TbNbSi (P4/nmm) was studied in PET-OMat-S (machine-learned potential) (remark: without LO-TO splitting), where its top zone-centre optical mode equals 301 1/cm. zincblende HgS was studied in WC (remark: doubtful: the pseudopotential, basis or grid may have caused an error; without LO-TO splitting), where its top zone-centre optical mode equals 210 1/cm. When HgS (F-43m) is measured, the highest zone-centre phonon is 177 cm⁻¹ (film, optical spectra). Within DFT (PBEsol), Ba4P2O (Cmce) (ε_biax = +1% in the (001) plane) (remark: without LO-TO splitting) is found to have a top zone-centre optical mode of 384 1/cm. Within DFT (PBEsol), YRhAu2 (P4/mmm) (remark: without LO-TO splitting) is found to have a top zone-centre optical mode of 193 1/cm. TaNi2In (Fm-3m) was studied in r2SCAN meta-GGA (remark: without LO-TO splitting), where its top zone-centre optical mode equals 198 1/cm. Within rVV10, ordered In0.75Ga0.25Te0.5Se0.25S0.25 (Cm) (applied [001]–[010] shear of +2.25%) (remark: without LO-TO splitting) is found to have a top zone-centre optical mode of 260 1/cm. Within r2SCAN meta-GGA, KCaBiI6 (P312) (-0.8% biaxial strain in the (0001) plane) (remark: without LO-TO splitting) is found to have a top zone-centre optical mode of 181 1/cm. Within DFT (PBEsol), LiAuTe2 (P3m1) (remark: without LO-TO splitting) is found to have a top zone-centre optical mode of 356 1/cm. La2YO3 (P-3m1) (+2.4% biaxial strain in the (0001) plane) was studied in DFT (PBEsol) (remark: without LO-TO splitting), where its top zone-centre optical mode equals 363 1/cm. Within r2SCAN meta-GGA, Li2GeTe3 (Imm2) (remark: without LO-TO splitting) is found to have a top zone-centre optical mode of 333 1/cm. ordered Cd0.25Hg0.25Zn0.5S (I-4) (in the CdHgZn2Se4 lattice) was studied in r2SCAN meta-GGA (remark: without LO-TO splitting), where its top zone-centre optical mode equals 254 1/cm. Within HSE06 hybrid DFT, CuAu-ordered CuGaS2 (P-4m2) (remark: without LO-TO splitting) is found to have a top zone-centre optical mode of 346 1/cm. As measured, CuGaS2 (chalcopyrite, I-42d) has a highest zone-centre phonon of 372 cm⁻¹ (Raman spectroscopy).